zinc-blende cadmium(II) telluride, niobium incorporated on the cadmium sublattice, 6.25% Nb doping by HSE06 hybrid DFT (remark: doubtful: the k-mesh, or the interpolation on it, may be too coarse) -> calculated widest gap near the Fermi level 1.242 eV, net spin moment of the cell 3 μB, largest spin moment on one atom 1.497 μB [lab value: undoped CdTe (F-43m): band gap 1.44 eV]
La2NbO5 (I4/m) by r2SCAN meta-GGA -> calculated widest gap near the Fermi level 2.068 eV, calculated gap between filled and empty levels 2.068 eV